First-principles data

Compound, Symmetry, Case, Functional, Remark, Volume [Å³/atom], observed
rock-salt LaS, Fm-3m, -, SevenNet-0 (machine-learned potential), -, 25.4, volume 24.24 Å³/atom (diffraction)
TiO2(B), -, biaxially strained by +0.75% in the (100) plane, DFT-PBEsol, -, 11.9, "unstrained TiO2 (P42/mnm): volume 10.39 Å³/atom (300 K, diffraction)"
NbMo3S6Se2, #6, -, GFN1-xTB (tight binding), doubtful: it relaxed to a cell whose proportions differ from the given one's by over 8%, 17.6, -
Sn3C2, #44, -, DFT (LDA), -, 17.9, -